Computed values

r2SCAN predicts that Ti3Ni2Au3 (P-62m) has a volume of 15 Å3/atom. PET-OMat-S (machine-learned potential) gives Ba4CaTe5 (I4/mmm) (+1.6% biaxial strain in the (110) plane) a volume of 44 Å3/atom. r2SCAN gives BaAu2Sn2 (No. 139) a volume of 27 Å3/atom. Experimentally, BaAu2Sn2 (P4/nmm) has a volume of 25.76 Å³/atom (273 K, diffraction). r2SCAN gives ordered In0.5Ga0.5As0.25P0.5Sb0.25 (No. 3) (under 1 GPa pressure) a volume of 25 Å3/atom.